DFT results

Ga$_3$B$_2$P$_5$ (space group R3m)
functional: PET-OMat-S (machine-learned potential)
Voigt–Reuss–Hill shear modulus: 63.57 GPa
E$_{VRH}$: 157.0 GPa
second-order elastic constant C$_{11}$: 179.5 GPa
second-order elastic constant C$_{12}$: 51.24 GPa
second-order elastic constant C$_{13}$: 49.52 GPa
second-order elastic constant C$_{33}$: 234.9 GPa

Mg$_2$Co$_3$Ga (space group R$\bar{3}$m)
functional: r2SCAN
minimum optical phonon frequency ω$_{min}$ at the Γ point (imaginary modes negative): 145.2 cm-1

Lu2IClBr4 (space group P1), on the lattice of In2IClBr4
functional: r2SCANh+SOC
computed band-gap energy: 4.29 eV

RbAgAlF$_6$ (space group C2), lattice parameters set to RbAgGaF$_6$ values
functional: r2SCAN
computed band-gap energy: 0.00 eV

ScGa$_2$AlN$_4$ (space group R$\bar{3}$m)
functional: r2SCAN
E$_{form}$: -0.97 eV per atom

Ba$_3$Y$_4$O$_9$ (space group R3)
functional: PBEsol
volume: 16.7 Å^3/atom

Mg3Ir2RhSn3 (space group P-62m), on the lattice of Mg3Ir2RhGa3
functional: r2SCAN
average nearest-neighbor distance ⟨d$_{NN}$⟩: 2.639 Å
avg. NN distance at the Sn site (12 neighbors): 2.823 Å

Sc$_2$PbSnO$_6$ (space group R3)
functional: MACE-MPA-0 (machine-learned potential)
volume: 13.5 Å^3/atom

MnVCo$_6$Ga$_4$ (space group C2/m)
functional: MACE-MPA-0 (machine-learned potential)
transverse sound velocity v$_t$ of the polycrystalline aggregate: 2.981 km/s
Debye temperature from elastic constants: 434.1 K

Sc$_2$ZnIn (space group P4/mmm), strained +6.75% in shear between [100] and [001]
functional: rMS-RPBEl
electronic DOS in a window of about ±0.2 eV centered on the Fermi energy: 0.735 states/eV per atom
mean carrier speed at the Fermi energy: 3.114 10⁵ m/s
E(ε) − E(0): 20.82 meV atom⁻¹
tangential stress: 4.555 GPa

Ba$_2$SrSO$_6$ (space group Fm$\bar{3}$m)
functional: r2SCAN
ε(0): 15.4

NiCu7 (space group Fm-3m)
functional: PBEsol
bulk resistivity at room temperature: 2.6 μΩ·cm

ε-Mn
functional: PBEsol
second-order elastic constant C$_{13}$: 182.8 GPa
second-order elastic constant C$_{33}$: 567.0 GPa
second-order elastic constant C$_{44}$: 124.4 GPa
Poisson's ratio (Voigt–Reuss–Hill average): 0.316
longitudinal sound velocity v$_l$ (polycrystalline): 7.414 km/s
transverse sound velocity v$_t$ of the polycrystalline aggregate: 3.848 km/s
experimental value: Mn (I-43m): longitudinal speed of sound = 5.56 km/s (298 K); Mn (complex cubic, I-43m): transverse speed of sound = 3332 m/s, or 3.332 km/s (polycrystal); Mn (α, complex cubic, I-43m): Poisson's ratio = 0.24

In$_4$AsP$_3$ (space group Pm$\bar{3}$m)
functional: r2SCAN
electronic DOS in a window of about ±0.2 eV centered on the Fermi energy: 0.572 states/eV per atom

SrZn$_2$P$_2$ (space group I4/mmm)
functional: HSE06
computed band-gap energy: 0.89 eV
experimental value: SrZn2P2 (P-3m1): band gap = 1.7 eV (powder, diffuse reflectance)

Cu$_3$As (space group Pm$\bar{3}$m)
functional: WC
E$_{form}$: 0.57 eV per atom
experimental value: Cu3As (phase not stated): formation enthalpy = -2.8 kcal/mol (298 K)

CaAgYZn (space group P4mm)
functional: PBEsol
volume: 23.1 Å^3/atom

Al$_6$P$_2$AsSb$_3$ (space group P3m1), biaxially strained by +3% in the (11$\bar{2}$0) plane
functional: r2SCAN
E(ε) − E(0): 19.70 meV atom⁻¹
half-trace of the in-plane stress tensor (compression negative): 4.049 GPa

SrMgZnN$_2$ (space group I4mm)
functional: r2SCAN
volume: 16.2 Å^3/atom

TaV$_2$Ga (space group P4/mmm)
functional: HSE06
E$_{form}$: -0.18 eV per atom

InAl3As4 (space group Amm2)
functional: LDA
volume: 23.5 Å^3/atom

chalcopyrite BeSiN2 (space group I-42d)
functional: GLLB-SC
computed band-gap energy: 6.10 eV

BaAgIn$_2$ (space group R3m)
functional: r2SCAN+SOC
volume: 31.1 Å^3/atom

SiF$_4$ (space group I$\bar{4}$3m), P = 2 GPa
functional: PET-MAD-S 1.6+D3(BJ) (machine-learned potential)
volume: 13.2 Å^3/atom
experimental value: SiF4 (I-43m) at ambient pressure: volume = 15.83 Å³/atom (diffraction)

SrAg2Se2 (space group I4/mmm)
functional: HSE06+BSE
median optical transition energy: 4.120 eV

Zr$_2$FeAl$_3$ (space group R$\bar{3}$m)
functional: HSE06
computed band-gap energy: 0.00 eV

ScMoN3 (space group Ama2), +4.5% biaxial strain in the (100) plane
functional: MACE-MPA-0 (machine-learned potential)
volume: 14.0 Å^3/atom

Cs$_3$PS$_3$ (space group R3m), +1.5% strain along the [1$\bar{1}$00] axis, no transverse cell relaxation
functional: HSE06
computed E$_g$ (direct): 3.457 eV
E(ε) − E(0): 0.263 meV atom⁻¹
σ$_{uniaxial}$ (tensile > 0): 0.240 GPa

BaMgBiH (space group P3m1)
functional: r2SCAN
m$_e$*: 0.25 mₑ

Cs2KInBr2Cl2 (space group P2/m)
functional: r2SCAN
remark: doubtful
directional harmonic mean hole mass ⟨1/m$_h$*⟩⁻¹: 1.398 mₑ

HfAgGe (space group P-6m2)
functional: rev-vdW-DF2
remark: doubtful
mean carrier speed at the Fermi energy: 2.752 10⁵ m/s

TlAlPAs (space group Cc)
functional: HSE06
volume: 24.8 Å^3/atom